First-principles data

When AgZnGaS3 (space group Cm) is calculated with HSE06 (remark: without LO-TO splitting), the maximum zone-center phonon frequency (no LO-TO splitting) is 388 cm-1.
Experiment gives MgV2O6 (monoclinic brannerite-type, C2/m) a highest zone-centre phonon of 922 cm⁻¹ (powder, 300 K, Raman). We ran r2SCAN+U on MgV2O6 (space group C2/c) (remark: without LO-TO splitting) and found that its maximum zone-center phonon frequency (no LO-TO splitting) is 993 cm-1.
We ran r2SCANh on Ca3Ga3TaSi2O14 (space group P321) (remark: without LO-TO splitting) and found that its maximum zone-center phonon frequency (no LO-TO splitting) is 1010 cm-1.
When Ca5CuO6 (space group C2/m) is calculated with r2SCAN+U (remark: without LO-TO splitting), the maximum zone-center phonon frequency (no LO-TO splitting) is 500 cm-1.
We ran r2SCAN0 on Y4Al2O9 (space group P21/c) (remark: without LO-TO splitting) and found that its maximum zone-center phonon frequency (no LO-TO splitting) is 927 cm-1.
Experimentally, BeTe (F-43m) has a highest zone-centre phonon of 461 cm⁻¹ (film, Raman scattering). When zinc-blende BeTe is calculated with HSE06 (remark: without LO-TO splitting), the maximum zone-center phonon frequency (no LO-TO splitting) is 471 cm-1.
When Pb2Ti3O8 (space group C2/m) is calculated with r2SCANh (remark: without LO-TO splitting), the maximum zone-center phonon frequency (no LO-TO splitting) is 698 cm-1.
We ran r2SCAN+rVV10 on LaBi3Te6 (space group P21/m) (remark: without LO-TO splitting) and found that its maximum zone-center phonon frequency (no LO-TO splitting) is 147 cm-1.
When Sr9Cu2Zn4O14 (space group C2/m) is calculated with r2SCAN (remark: without LO-TO splitting), the maximum zone-center phonon frequency (no LO-TO splitting) is 659 cm-1.
When ternary skutterudite Ge3Ir2S3 is calculated with r2SCAN+rVV10 (remark: without LO-TO splitting), the maximum zone-center phonon frequency (no LO-TO splitting) is 389 cm-1.
We ran HSEsol on NaScSnO4 (space group Pmc21) (remark: without LO-TO splitting) and found that its maximum zone-center phonon frequency (no LO-TO splitting) is 730 cm-1.
We ran HSE06 on Na2Sb4O11 (space group R-3c) (remark: without LO-TO splitting) and found that its maximum zone-center phonon frequency (no LO-TO splitting) is 849 cm-1.
We ran r2SCAN+U on CsCr(SO4)2 (space group C2/m) (remark: without LO-TO splitting) and found that its maximum zone-center phonon frequency (no LO-TO splitting) is 1276 cm-1.
We ran r2SCANh on Rb2W(O2)4 (space group R-3c) (remark: without LO-TO splitting) and found that its maximum zone-center phonon frequency (no LO-TO splitting) is 957 cm-1.
We ran r2SCANh on Ca3ZnO4 (space group P4/mmm) (remark: without LO-TO splitting) and found that its maximum zone-center phonon frequency (no LO-TO splitting) is 626 cm-1.
We ran HSE06 on LaAs2 (space group P21/c) (remark: without LO-TO splitting) and found that its maximum zone-center phonon frequency (no LO-TO splitting) is 236 cm-1.
When Sr2Sb2O7 weberite is calculated with r2SCAN (remark: without LO-TO splitting), the maximum zone-center phonon frequency (no LO-TO splitting) is 776 cm-1.
When CaGa2O4 (space group P21/c) is calculated with r2SCANh (remark: without LO-TO splitting), the maximum zone-center phonon frequency (no LO-TO splitting) is 786 cm-1.
We ran r2SCANh on kesterite-type Cu2ZnGeS4 (remark: without LO-TO splitting) and found that its maximum zone-center phonon frequency (no LO-TO splitting) is 381 cm-1.
When anti-Ruddlesden–Popper Ca4As2O is calculated with r2SCANh (remark: without LO-TO splitting), the maximum zone-center phonon frequency (no LO-TO splitting) is 432 cm-1.
When CsSbTeO6 (space group Imma) is calculated with r2SCANh (remark: without LO-TO splitting), the maximum zone-center phonon frequency (no LO-TO splitting) is 868 cm-1.
We ran HSEsol on ordered Mg0.8Zn0.2Se (space group R3m) (remark: without LO-TO splitting) and found that its maximum zone-center phonon frequency (no LO-TO splitting) is 339 cm-1.
We ran r2SCAN+U on Ti2V4O9 (space group P-3c1) (remark: without LO-TO splitting) and found that its maximum zone-center phonon frequency (no LO-TO splitting) is 667 cm-1.
When BiAl(BO3)2 (space group R-3) is calculated with r2SCAN (remark: without LO-TO splitting), the maximum zone-center phonon frequency (no LO-TO splitting) is 1264 cm-1.
When CaO (Fm-3m) is measured, the highest zone-centre phonon is 311 cm⁻¹. When CaO (space group Pm-3m) is calculated with PBE0 (remark: without LO-TO splitting), the maximum zone-center phonon frequency (no LO-TO splitting) is 149 cm-1.
We ran r2SCAN0 on Cd3BeTe4 (space group P-43m) (remark: without LO-TO splitting) and found that its maximum zone-center phonon frequency (no LO-TO splitting) is 396 cm-1.
When Li2CdTiO4 (space group P2/c) is calculated with r2SCANh (remark: without LO-TO splitting), the maximum zone-center phonon frequency (no LO-TO splitting) is 715 cm-1.
We ran r2SCAN+rVV10 on Mg3MoO6 (space group R3) (remark: without LO-TO splitting) and found that its maximum zone-center phonon frequency (no LO-TO splitting) is 795 cm-1.
We ran r2SCAN+U on CaLaCrVO6 (space group Pc) (remark: without LO-TO splitting) and found that its maximum zone-center phonon frequency (no LO-TO splitting) is 758 cm-1.
We ran HSE06 on Li2ZnGeO4 (space group Pc) (remark: without LO-TO splitting) and found that its maximum zone-center phonon frequency (no LO-TO splitting) is 763 cm-1.
We ran HSEsol on ordered AlSb0.25As0.75 (space group P-43m) (remark: without LO-TO splitting) and found that its maximum zone-center phonon frequency (no LO-TO splitting) is 398 cm-1.
When Sc2MoO6 (space group P42/mnm) is calculated with r2SCANh (remark: without LO-TO splitting), the maximum zone-center phonon frequency (no LO-TO splitting) is 852 cm-1.